Computed values

compound	symmetry	system	method	computed lowest direct band-gap energy E_dir [eV]	measured
InAl4N5	R-3m	-	vdW-DF3-opt2	3.247	Al0.8In0.2N (alloy, P63mc): band gap 4.24 eV (film, along c, 300 K, spectroscopic ellipsometry)
Cd2SSe	P-4m2	+4.5% (110) biaxial strain, out-of-plane dimension fixed	GW (G0W0 from HSE06)	1.673	-
seifertite (SiO2)	Pbcn	-	GW (G0W0 from PBE)	8.279	SiO2 (P42/mnm): optical gap 8.75 eV (single crystal, 290 K, optical absorption threshold)
Cd4S3Se	Amm2	-	r2SCAN	1.303	-
ZnPS3	C2/m	-	HSE06+D3(BJ)	3.529	-
GaAl2N3	P63mc	ε_biax = -1% in the (0001) plane	PBEsol+D3	3.337	GaAl2N3 (alloy, P63mc): band gap 4.87 eV (film, optical transmittance and reflectance)
Pb3Sn3Se2Te4	C2/m	-	HISS	0.542	-
pyrite-type GeO2	-	-	HSE06	3.188	GeO2 (rutile, P42/mnm): band gap 4.68 eV
KInSe2	P-3m1	-	HSE06	2.209	KInSe2 (C2/c): band gap 2.71 eV (film, UV/visible spectroscopy)
MgHgBe2Te4	P3m1	-	DD-r2SCANH	1.882	-
rutile TiO2	P42/mnm	+3.6% shear strain between [110] and [001]	LDA	1.754	unstrained TiO2 (rutile, P42/mnm): smallest direct gap 3.2 eV
Ba2ScSbO6	Fm-3m	+1.5% biaxial strain in the (001) plane	HSE06	5.173	unstrained Ba2ScSbO6 (Fm-3m): band gap 4.2 eV (powder, diffuse reflectance)